Calculated properties

crystal	symmetry	system	functional	remark	result	experimental value
BeZnSi2As4	I-4	-	r2SCAN meta-GGA	-	cell length a 5.470 Å; c-axis length 10.80 Å	-
Pb4SeTe3	#166	antimony substitutional on tellurium (SbTe) (site 3 of 3), Sb doping level: 5.56%	r2SCAN meta-GGA	-	cell length a 4.542 Å; c-axis length 89.57 Å; avg. dopant–NN distance (6 neighbors) 3.151 Å; relative change in volume per atom -0.466 %	-
CuRu	-	(11-20) thin film, thickness t ≈ 8 Å	DFT (PBEsol)	-	cell length a 4.293 Å; cell length b 4.510 Å; average nearest-neighbor distance 2.479 Å; out-of-plane distance between the outermost atoms 6.221 Å	-
CsRbTe3	#9	-	DFT (PBEsol)	-	cell length a 8.397 Å; cell length b 11.78 Å; c-axis length 8.264 Å	-
Ga6Al2N5P3	Pm	C substituting for P (site 1 of 3), 1 in 6	r2SCAN meta-GGA	-	cell length a 5.913 Å; cell length b 3.318 Å; c-axis length 11.12 Å; avg. dopant–NN distance (4 neighbors) 2.007 Å; relative change in volume per atom -3.384 %	-
Ir2Si	#225	-	r2SCAN meta-GGA	-	cell length a 5.610 Å	-
Ag2GeSSe2	#36	-	HSE06 hybrid DFT	-	cell length a 12.46 Å; cell length b 7.251 Å; c-axis length 6.581 Å; theoretical density 5.345 g/cc; average nearest-neighbor distance 2.400 Å; minimum atomic pair distance r_min 2.295 Å	-
In3Ga2N5	I-4m2	Cd substituting for In (site 2 of 2), 1 in 15	r2SCAN meta-GGA	-	cell length a 3.372 Å; c-axis length 24.29 Å; avg. dopant–NN distance (4 neighbors) 2.220 Å; relative change in volume per atom 0.129 %	-
Ta3NbRu4	P4/mmm	Ni substituting for Ru (site 1 of 4), 12.5% Ni	r2SCAN meta-GGA	-	cell length a 3.052 Å; c-axis length 26.89 Å; avg. dopant–NN distance (13 neighbors) 2.810 Å; relative change in volume per atom -1.138 %	-
LaSe2	#12	iodine substitutional on selenium (ISe) (4-fold site), 1/20 substitution	DFT (PBEsol)	-	cell length a 7.134 Å; cell length b 13.88 Å; c-axis length 4.273 Å; avg. dopant–NN distance (4 neighbors) 3.188 Å; relative change in volume per atom -0.295 %	-
chalcopyrite As2GeMg	-	molybdenum substitutional on germanium (MoGe), 1/8 substitution	r2SCAN meta-GGA	-	cell length a 5.949 Å; c-axis length 11.20 Å; avg. dopant–NN distance (4 neighbors) 2.406 Å; relative change in volume per atom 0.428 %	-
BiBr6CsGe	#149	antimony substitutional on bismuth (SbBi), Sb doping level: 25%	HSE06 hybrid DFT	-	cell length a 7.350 Å; c-axis length 8.176 Å; avg. dopant–NN distance (6 neighbors) 2.817 Å; relative change in volume per atom -0.521 %	-
WO3	P-421m	Re substituting for W, 1 in 8	r2SCAN meta-GGA	-	cell length a 7.523 Å; c-axis length 3.903 Å; avg. dopant–NN distance (6 neighbors) 1.883 Å; relative change in volume per atom -0.994 %	-
CrSnS2	P-1	N substituting for S, 1 in 16	DFT (PBEsol)	-	cell length a 3.231 Å; cell length b 3.210 Å; c-axis length 8.353 Å; avg. dopant–NN distance (3 neighbors) 1.918 Å; relative change in volume per atom -6.199 %	-
Mn2Ni3Ge	R-3m	-	r2SCAN meta-GGA	-	cell length a 4.830 Å; c-axis length 11.22 Å	-
Ag2HgS2Se2Sn	#42	silicon substitutional on tin (SiSn), 1/4 substitution	r2SCAN meta-GGA	-	cell length a 8.165 Å; cell length b 8.389 Å; c-axis length 12.06 Å; avg. dopant–NN distance (4 neighbors) 2.230 Å; relative change in volume per atom -2.217 %	-
HgO	P3221	-	r²SCAN+rVV10	-	cell length a 3.567 Å; c-axis length 8.731 Å	a = 3.577, c = 8.681 Å (diffraction)
chalcopyrite CuInS2	I-42d	Zr substituting for In, 1 in 8	r2SCAN meta-GGA	-	cell length a 5.507 Å; c-axis length 11.22 Å; avg. dopant–NN distance (4 neighbors) 2.482 Å; relative change in volume per atom 0.288 %	-
BNi2	#140	silver substitutional on nickel (AgNi), 1/16 substitution	r2SCAN meta-GGA	-	cell length a 4.978 Å; c-axis length 4.270 Å; avg. dopant–NN distance (15 neighbors) 2.532 Å; relative change in volume per atom 3.441 %	-
MoNbS8W2	#44	antimony substitutional on tungsten (SbW), 1/4 substitution	r²SCAN+D3(BJ)	-	cell length a 3.295 Å; cell length b 24.19 Å; c-axis length 5.710 Å; avg. dopant–NN distance (6 neighbors) 2.550 Å; relative change in volume per atom 4.194 %	-
HfPtS3Se	-	two-dimensional crystal	HSE06 hybrid DFT	-	cell length a 3.619 Å; cell length b 6.043 Å; out-of-plane distance between the outermost atoms 3.002 Å	-
enargite-type Cu3PSe4	-	vanadium substitutional on copper (site 1 of 2), 1/12 substitution	r2SCAN meta-GGA	-	cell length a 7.720 Å; cell length b 6.639 Å; c-axis length 6.524 Å; avg. dopant–NN distance (4 neighbors) 2.320 Å; relative change in volume per atom 2.442 %	-
Al3In5P7Sb	#6	arsenic substitutional on phosphorus (AsP) (site 7 of 7), 1/14 substitution	r2SCAN meta-GGA	-	cell length a 7.150 Å; cell length b 4.129 Å; c-axis length 13.65 Å; avg. dopant–NN distance (4 neighbors) 2.581 Å; relative change in volume per atom 0.636 %	-
Ga2InPd8	#71	gold substitutional on palladium (AuPd) (next to 2 Ga, 2 In and 7 Pd), 1/24 substitution	r2SCAN meta-GGA	-	cell length a 4.067 Å; cell length b 6.928 Å; c-axis length 12.18 Å; avg. dopant–NN distance (11 neighbors) 2.827 Å; relative change in volume per atom 0.441 %	-
HfMoSi6Ti	#3	zirconium substitutional on hafnium (ZrHf), 1/4 substitution	r2SCAN meta-GGA	-	cell length a 4.762 Å; cell length b 6.566 Å; c-axis length 4.771 Å; avg. dopant–NN distance (10 neighbors) 2.726 Å; relative change in volume per atom 0.340 %	-
Fe2P-type Pt2Ge	P-62m	-	DFT (PBEsol)	-	cell length a 6.769 Å; c-axis length 3.451 Å	a = 6.68, c = 3.53 Å (Fe2P type)
Ge3Np	#123	-	DFT (PBEsol)	-	cell length a 4.171 Å; c-axis length 4.115 Å	-
CoGeMn2	#216	gallium substitutional on cobalt (GaCo), 1/8 substitution	r2SCAN meta-GGA	doubtful: the cells may be in different spin or electronic states, so their differences needn't come from the stated change	cell length a 5.881 Å; avg. dopant–NN distance (8 neighbors) 2.640 Å; relative change in volume per atom -3.320 %	-
N3Nb2Ta	#164	zirconium substitutional on niobium (ZrNb) (site 1 of 2), 1/16 substitution	r2SCAN meta-GGA	-	cell length a 2.971 Å; c-axis length 16.77 Å; avg. dopant–NN distance (6 neighbors) 2.256 Å; relative change in volume per atom 0.454 %	-
AgAlO4Si	#82	-	r2SCAN meta-GGA	-	cell length a 4.991 Å; c-axis length 7.619 Å	-
Pt3Sn4U3	#220	gold substitutional on platinum (AuPt), Au doping level: 8.33%	DFT (PBEsol)	not the ground state	cell length a 9.561 Å; avg. dopant–NN distance (8 neighbors) 2.863 Å; relative change in volume per atom 0.466 %	-
C2SiW	#160	-	r2SCAN meta-GGA	-	cell length a 3.101 Å; c-axis length 16.77 Å; theoretical density 8.415 g/cc; average nearest-neighbor distance 1.931 Å; minimum atomic pair distance r_min 1.870 Å	-